tetragonal Zn₃P₂ / MACE-MPA-0 (a learned potential that was trained on PBE), at its own relaxed structure and not DFT's / volume 19 Å³/atom; vs observed: volume = 18.59 Å³/atom (diffraction)
CrF₂ (P2₁/c) / HSE06+D3 (remark: D3 may have made this false) / volume 13 Å³/atom; vs observed: volume = 12.96 Å³/atom (diffraction)
AgAsSe₂ (R3̄m) / RPBE / volume 23 Å³/atom; vs observed: volume = 22.54 Å³/atom (diffraction)
α-Tb / PBE+D3 / volume 31 Å³/atom; vs observed: volume = 32.13 Å³/atom (diffraction)
CePO₄ (P2₁/c) / revTPSS / volume 13 Å³/atom; vs observed: volume = 12.45 Å³/atom (diffraction)
3C-SiC (F-43m) / BEEF-vdW / volume 10 Å³/atom; vs observed: volume = 10.35 Å³/atom (diffraction)
Cr₂₃C₆ (Fm3̄m) / RPBE / volume 10 Å³/atom; vs observed: volume = 10.41 Å³/atom (diffraction)
Na₃VB₆O₁₃ (P2₁2₁2₁) / vdW-DF3-opt2 / volume 11 Å³/atom; vs observed: volume = 10.77 Å³/atom (273 K, diffraction)
perovskite KCuF3 (I4/mcm) / r2SCAN-L / volume 13 Å³/atom; vs observed: volume = 13.48 Å³/atom (diffraction)
NdVO4 (I41/amd) / revPBE / volume 15 Å³/atom; vs observed: volume = 14.39 Å³/atom (diffraction)
hcp Y (P6₃/mmc) / rVV10 / volume 33 Å³/atom; vs observed: volume = 33.18 Å³/atom (diffraction)
Ce2O3 (P-3m1) / r2SCAN0 / volume 16 Å³/atom; vs observed: Ce2O3 (P321): volume = 15.80 Å³/atom (diffraction)
Eu₃Sb₄S₉ (Pnma) / revPBE+D3 / volume 23 Å³/atom; vs observed: volume = 24.77 Å³/atom (diffraction)
MnGeO3 (Pbca) / revPBE+D3 (remark: D3 may have made this false) / volume 12 Å³/atom; vs observed: volume = 12.07 Å³/atom (diffraction)
Ti3GeC2 (P63/mmc) / AM05 / volume 12 Å³/atom
B₄C (Cm) / LAK / volume 7 Å³/atom
NbN (Fm3̄m) / optB86b-vdW / volume 11 Å³/atom; vs observed: volume = 10.57 Å³/atom (diffraction)
GdN (Fm-3m) / PBE0 / volume 15 Å³/atom; vs observed: volume = 15.62 Å³/atom (diffraction)
K₃GdF₆ (P2₁/c) / HSE06+D3 / volume 18 Å³/atom
Na₂B₈O₁₃ (P2₁/c) / PET-MAD (a learned potential that was trained on r2SCAN), at its own relaxed structure and not DFT's / volume 10 Å³/atom; vs observed: volume = 10.70 Å³/atom (diffraction)
OsTe2 (Pa-3) / RPBE / volume 23 Å³/atom; vs observed: volume = 21.81 Å³/atom (diffraction)
bytízite (Cu₃SbSe₃) / BEEF-vdW / volume 22 Å³/atom; vs observed: volume = 20.70 Å³/atom (diffraction)
Sr₂Bi₂O₅ (Pnma) / r2SCAN+D3 / volume 19 Å³/atom
smithsonite (ZnCO₃) / revPBE / volume 10 Å³/atom; vs observed: volume = 9.39 Å³/atom (diffraction)